crystal  symmetry  case  method  remark  result  experiment
C4H10Cl2N6O4Zn  P2_1/c  under 4 GPa  r²SCAN  -  maximum first-shell H–neighbour separation r_max 1.023 Å  -
Cu4Ti3  I4/mmm  -  DFT-LDA  -  ΔEf -0.14 eV per atom  formation enthalpy = -68 kJ/mol, or -0.1 eV/atom (calorimetry)
AuCu3S2  R32  uniaxial strain ∥ [0001]: +1.5%  SevenNet-l3i5 (machine-learned potential)  -  strain energy Es 0.456 meV per atom; longitudinal stress in uniaxial tension (+) or compression (−) 0.480 GPa  -
Na3AsSe3  R3c  -  SevenNet-l3i5 (machine-learned potential)  -  isotropic shear modulus μ (Hill approximation) 6.20 GPa; E_VRH 16.51 GPa; single-crystal elastic constant C11 29.77 GPa; single-crystal elastic constant C12 16.01 GPa; single-crystal elastic constant C13 12.59 GPa; single-crystal elastic constant C33 15.95 GPa  -
SeO2  Cc  -  rev-vdW-DF2  doubtful: it relaxed to a cell whose proportions differ from the given one's by over 8%  effective mass of electrons 1.51 m_e  -
MgLaYAl  P42/mmc  -  revTPSS  -  computed Eg 0.00 eV  -
Ga6N2P3Sb  Pm  -  r²SCAN  -  cell volume per atom 18.0 Å^3/atom  -
HfMoN2  P-6m2  -1.5% biaxial strain in the (10-10) plane  r²SCAN  -  cell volume per atom 10.9 Å^3/atom  -
Ni3Pt5  I-4m2  -  EAM (force field)  -  single-crystal elastic constant C44 86.86 GPa; Poisson's ratio (Voigt–Reuss–Hill average) 0.375; longitudinal sound speed in the polycrystalline material 4.219 km s⁻¹; shear sound speed (polycrystalline) 1.885 km s⁻¹; Debye temperature derived from elastic moduli 267.3 K  -
PbTl2HgBr4  C2/m  (100) plane strained biaxially by -1.5%, remaining dimensions unchanged  GGA-PBEsol  -  reciprocal of the direction-averaged inverse hole effective mass 0.402 m_e; strain energy Es 2.787 meV per atom; average in-plane normal stress (+ tensile, − compressive) -0.861 GPa  -
TlCs2I3  Immm  -  r²SCAN  -  ΔEf -1.54 eV per atom  -
Zr4PbCdC2  P-6m2  -  MS-B86bl  -  density of states within about 0.2 eV of the Fermi energy 0.474 states/eV per atom  -
FeMnLa3Sb3O14  R-3m  -  PET-OMat-S (machine-learned potential)  -  cell volume per atom 13.7 Å^3/atom  -
δ-Mn2O3  -  -  r²SCAN  -  maximum local spin moment 4.405 μB  Mn2O3 (Pbca): ordered moment = 4.2 μB (for Mn, 2 K, neutron powder diffraction)
Mo2W  P-1  -  WC  -  computed Eg 0.00 eV  -
Ni12Pt3Mn  P4/mmm  -  HISS  -  cell volume per atom 12.8 Å^3/atom  -